Simulation summary

monoclinic Ag<sub>2</sub>PdSn in Pm, (100) in-plane biaxial strain of -0.5% | CHGNet 0.3.0 (machine-learned potential) (remark: doubtful: it relaxed to a cell whose proportions differ from the given one's by over 8%) | strain-induced change in total energy: 0.222 meV/atom | mean in-plane normal stress in the tension-positive convention: -0.363 GPa
monoclinic SnSiGe<sub>2</sub> in Pm, (100) in-plane biaxial strain of -0.75% | GGA-PBE | electronic density of states near the Fermi level (within about 0.4 eV): 0.074 states/eV per atom | strain-induced change in total energy: 1.147 meV/atom | mean in-plane normal stress in the tension-positive convention: -0.898 GPa
Gd2Rh3Al9 in Cmcm | PBE+U | cell parameter a: 13.06 angstrom | b-axis lattice constant: 7.639 angstrom | length of lattice vector c: 9.529 angstrom; vs lab value: a = 13.054, b = 7.646, c = 9.512 Å (single crystal, 293 K, single-crystal X-ray diffraction, on the paper's own axes)
PtSn4 in Ccce | rSCAN | electronic density of states near the Fermi level (within about 0.2 eV): 0.280 states/eV per atom
Al2PAs in P3m1 | GGA-PBE | lowest Γ-point phonon frequency excluding acoustic modes (imaginary reported as negative): 87.81 1/cm | one-third of the trace of the high-frequency dielectric tensor: 8.806
trigonal GaAlN<sub>2</sub> in P3m1, uniaxial strain ∥ [0001]: -2.25%, transverse dimensions constant | GGA-PBE | strain-induced change in total energy: 6.675 meV/atom | uniaxial stress (tension positive): -8.407 GPa
molybdenum diselenide, two-dimensional crystal, +2.4% in-plane uniaxial strain perpendicular to the shortest lattice vector | DFT-LDA | strain-induced change in total energy: 6.100 meV/atom | uniaxial stress (tension positive): 2.602 N/m
monoclinic Al<sub>6</sub>P<sub>5</sub>As in Cm | optB88-vdW | formation energy per atom: -0.7 eV/atom
orthorhombic Sn<sub>3</sub>GeSi<sub>2</sub>N<sub>8</sub> in Imm2 | GGA-PBEsol | m<sub>h</sub>* (harmonic average over directions): 0.830 m₀
tetragonal NiInSi in I4mm | PET-OMat-S (machine-learned potential) | formation energy per atom: 0.0 eV/atom
molybdomenite (lead selenite), uniaxial strain ∥ [100]: +1% | rev-vdW-DF2 | cell parameter a: 4.568 angstrom | b-axis lattice constant: 5.543 angstrom | length of lattice vector c: 6.599 angstrom | crystallographic density D<sub>x</sub>: 6.938 g/cm³ | nearest-neighbor distance averaged over all atoms: 1.892 angstrom | minimum first-shell distance around Se: 1.721 angstrom; vs lab value: PbSeO3 (P21/m): a = 4.544, b = 5.514, c = 6.634 Å (single crystal, single-crystal X-ray diffraction, on the paper's own axes); unstrained PbSeO3 (molybdomenite, P21/m): density = 7.07 g/cm³
rhombohedral CeLuB<sub>6</sub>C<sub>6</sub> in R3m | GGA-PBEsol | formation energy per atom: -0.1 eV/atom
rock-salt vanadium carbide | DFT-LDA | cell parameter a: 4.088 angstrom | crystallographic density D<sub>x</sub>: 6.122 g/cm³ | nearest-neighbor distance averaged over all atoms: 2.044 angstrom | minimum distance from V to any other atom: 2.044 angstrom; vs lab value: a = 4.18 Å (NaCl type), density = 5.649 g/cm³ (cubic)
γ-TiCu in P4/nmm | GGA-PBE | volume per atom: 14 Å³ per atom; vs lab value: volume = 14.22 Å³/atom (diffraction)
orthorhombic Re<sub>2</sub>AlB<sub>2</sub> in Cmmm | GGA-PBEsol | electronic density of states near the Fermi level (within about 0.2 eV): 0.311 states/eV per atom
monoclinic CoPd<sub>2</sub>Au<sub>2</sub>Cu in Pm, +2% equibiaxial strain in (001), other strain components zero | GGA-PBE | nearest-neighbor distance averaged over all atoms: 2.643 angstrom | minimum first-shell distance around Pd: 2.582 angstrom | maximum first-shell Pd–neighbour separation r<sub>max</sub>: 2.931 angstrom